* CaSnSe2 (space group P4/mmm): PBEsol lowest optical phonon at the zone centre (negative if imaginary) 52.87 cm⁻¹
* orthorhombic K₂CuAuO₄ (potassium copper gold oxide) (space group Amm2): PBEsol bulk modulus 36 GPa
* rhombohedral Zr₃S₃Se₂Te (space group R3): r2SCAN+D3(BJ) energy of formation -1.64 eV per atom
* 2H-ScCuO₂, +1.12% shear deformation between [0001] and [112̄0]: r2SCAN mean distance to the nearest neighbour 1.902 Å, shortest distance from Sc to its first shell of neighbours 2.123 Å, longest distance from Sc to its first shell of neighbours 2.123 Å
* orthorhombic InGaCdO₄ (indium gallium cadmium oxide) (space group Imma): r2SCAN+D4 energy of formation -1.81 eV per atom
* orthorhombic Na₅H₄Cl (space group Immm): DD-PBE0 calculated smallest direct gap 6.492 eV
* VRu2Zn (space group Fm-3m), at 10 GPa: r2SCAN density of states within about 0.2 eV of the Fermi level 0.822 states/eV per atom, mean Fermi velocity 3.531 10⁵ m/s
* monoclinic TaNbCS₂ (space group C2/m), in the TaNbCSe₂ lattice: r2SCAN+D3(BJ) lowest optical phonon at the zone centre (negative if imaginary) 96.87 cm⁻¹
* Ti2Se (space group P63/mmc), on the lattice of Zr2Se: HSE06 lowest optical phonon at the zone centre (negative if imaginary) 79.62 cm⁻¹
* spinel cadmium indium oxide (space group Fd3̄m), (111) biaxial strain, ε = -1.2%: MACE-MPA-0 (machine-learned potential) volume 14.3 Å³ per atom [observed: unstrained CdIn2O4 (Fd-3m): volume 13.75 Å³/atom (diffraction)]
* cubic Rb₃AsSe₄ (space group I4̄3m): r2SCAN calculated smallest direct gap 1.688 eV
* rhombohedral Sr₂Rh₃Al intermetallic (space group R3̄m), in the Ca₂Rh₃Al lattice: AM05 density of states within about 0.2 eV of the Fermi level 0.416 states/eV per atom
* orthorhombic silicon dioxide (SiO₂) (space group Ibam), (010) biaxial strain, ε = -1.2%: r2SCAN energy relative to the unstrained cell 1.139 meV/atom, mean in-plane stress, positive in tension -1.201 GPa
* tetragonal ScAlN₂ (scandium aluminum nitride) (space group P4mm): PBEsol volume 9.9 Å³ per atom
* monoclinic Sr₄CdPbP₂As₂ (space group Pm): r2SCAN (remark: without LO-TO splitting) top optical phonon 305 cm⁻¹
* trigonal RbNaZn₂Bi₂ intermetallic (space group P3̄m1): PET-OMat-S (machine-learned potential) elastic constant C44 8.72 GPa, Poisson's ratio (Hill average) 0.217, longitudinal speed of sound in a polycrystal 2.671 km/s, transverse speed of sound in a polycrystal 1.606 km/s, elastic Debye temperature 165.3 K
* Ca2ZnNi2 (space group Immm), +0.8% biaxial strain in the (100) plane: SevenNet-l3i5 (machine-learned potential) lowest optical phonon at the zone centre (negative if imaginary) 94.03 cm⁻¹
* Ba2PdCuP2 (space group P-6m2): r2SCAN+rVV10 density of states within about 0.2 eV of the Fermi level 0.241 states/eV per atom
* beta-niobium subnitride (space group P3̄1m): PET-OMat-S (machine-learned potential) volume 13.8 Å³ per atom
* LiSO3F (space group C2/m), +1.5% biaxial strain in the (001) plane, other dimensions held: DD-RSH-CAM calculated smallest direct gap 12.02 eV
* rhombohedral BaNiCu₂ intermetallic (space group R3̄m): r2SCAN calculated band gap 0.00 eV
* trigonal Ba₃HfZr₂O₉ (barium hafnium zirconium oxide) (space group P3̄m1): optB88-vdW mean electron mass 0.51 electron masses
* orthorhombic CsAlSe₂ (cesium aluminum selenide) (space group Ama2): PBEsol energy of formation -1.15 eV per atom
* rhombohedral LaCo₄Al₃ intermetallic (space group R3̄m): PBEsol elastic constant C33 156.2 GPa, elastic constant C44 12.01 GPa, Poisson's ratio (Hill average) 0.374
* tetragonal TiPt₂In intermetallic (space group P4/mmm), in the ScPt₂In lattice: LDA+SOC density of states within about 0.2 eV of the Fermi level 0.729 states/eV per atom, mean Fermi velocity 3.166 10⁵ m/s
* rhombohedral CsScSe₂ (cesium scandium selenide) (space group R3̄m): LDA (remark: doubtful: it includes the strain energy of another functional's geometry) energy of formation -1.63 eV per atom
* cubic barium aluminum tantalate (Ba₂AlTaO₆) (space group Fm3̄m): SevenNet-0+D3(BJ) (machine-learned potential) (remark: without LO-TO splitting) top optical phonon 760 cm⁻¹
* monoclinic BeZnTeS (space group Cm): r2SCAN mean distance from S to its 4 nearest neighbours 2.255 Å, mean distance from Te to its 4 nearest neighbours 2.537 Å
* RhAg2Zn4 (space group I4/mmm): OFR2 energy of formation -0.14 eV per atom
* tetragonal AgGa₄AlTe₈ (silver gallium aluminum telluride) (space group P4̄2m): HSE06 volume 31.6 Å³ per atom
* LaSc4P4As (space group Imm2): SevenNet-l3i5 (machine-learned potential) energy of formation -1.44 eV per atom
* eta-Ti₃N₂: r2SCAN volume 11.1 Å³ per atom